Calculated properties

| Compound | Symmetry | Theory | Remark | Volume [Å³ per atom] | observed |
|---|---|---|---|---|---|
| KTlTiF6 | P3m1 | GGA-PBE | - | 16.5 | - |
| MgSnN2 | P3m1 | GGA-PBEsol | - | 14.0 | - |
| Co3PdSi4 | R3, rhombohedral | LDA | - | 11.1 | - |
| ordered Ge0.75Si0.25O2 | P2/m, monoclinic | MACE-MPA-0 (machine-learned potential) | - | 9.3 | - |
| NaLiC2 | Imm2 | GGA-PBEsol | - | 14.9 | - |
| CaEu | P-6m2, hexagonal | GGA-PBE | - | 42.3 | - |
| Ge6SiC | P3m1, trigonal | CHGNet 0.3.0 (machine-learned potential) | doubtful: it relaxed to a cell whose proportions differ from the given one's by over 8% | 19.5 | - |
| ordered Mg0.5Cd0.5Al1.5In0.5S4 | R3m, rhombohedral | r²SCAN | - | 20.0 | - |
| SnSi3 | I-42d | GFN1-xTB (tight binding) | - | 17.5 | - |
| ordered Hf0.25Ti0.75O2 | Immm, orthorhombic | RPBE | - | 11.4 | - |
| BaPbTi2O6 | I4mm, tetragonal | r²SCAN | - | 13.0 | - |
| La2Zn6SnGe2 | Amm2, orthorhombic | PET-OMat-S (machine-learned potential) | - | 20.6 | - |
| Hf3WO8 | P-4m2, tetragonal | GGA-PBE | - | 10.8 | - |
| trigonal Te | P3121 | PET-OMat-S (machine-learned potential) | - | 35.2 | volume 33.94 Å³/atom (diffraction) |
| Hg2ZnTe3 | Imm2, orthorhombic | PET-OMat-S (machine-learned potential) | - | 34.3 | - |
| Ag2F | P-3m1, trigonal | PET-MAD-S 1.6 (machine-learned potential) | - | 14.8 | volume 14.56 Å³/atom (diffraction) |
| Sc4AlGaN6 | Cmmm, orthorhombic | revTPSS | - | 10.8 | - |
| RuCoIrNiSi8 | P2/m, monoclinic | GGA-PBE | - | 14.2 | - |
| cubic SrHfO3 | Pm-3m | vdW-DF-cx | - | 14.0 | - |
| MgCdTe2 | P3m1 | PET-MAD-S 1.6+D3(BJ) (machine-learned potential) | - | 33.8 | - |
| chalcopyrite ZnGeP2 | I-42d | SevenNet-0 (machine-learned potential) | - | 20.5 | volume 20.05 Å³/atom (diffraction) |
| WNbO4 | Cmmm, orthorhombic | r²SCAN | - | 11.4 | - |
| GeTiO4 | P-421m | GGA-PBE | - | 10.2 | - |
| IrGe | Pnma | MACE-MPA-0 (machine-learned potential) | - | 15.9 | volume 15.37 Å³/atom (diffraction) |
| ordered Al0.2Ga0.8As0.2Sb0.8 | Cm, monoclinic | PET-OMAD-S (machine-learned potential) | - | 27.4 | - |
| ordered SnS1.25Te0.75 | R3m, rhombohedral | r²SCAN | - | 27.9 | - |
| B3Sb2As | Imm2, orthorhombic | r²SCAN | - | 16.6 | - |
| ordered In0.75Ga0.25N | Cm, monoclinic | LDA | - | 14.2 | - |
| ordered Ga0.5Al0.5N | P4/mmm, tetragonal | PET-MAD-S 1.6 (machine-learned potential) | - | 8.8 | - |
| ordered PtS0.75SeTe0.25 | Pm, monoclinic | PBE+D3(BJ) | - | 19.3 | - |
| Ga2O3 | R-3, rhombohedral | GGA-PBE | - | 10.6 | Ga2O3 (C2/m): volume 10.44 Å³/atom (273 K, diffraction) |
| ordered Cs1.5K4.5InAs3 | Pm, monoclinic | PET-OMat-S (machine-learned potential) | - | 36.6 | - |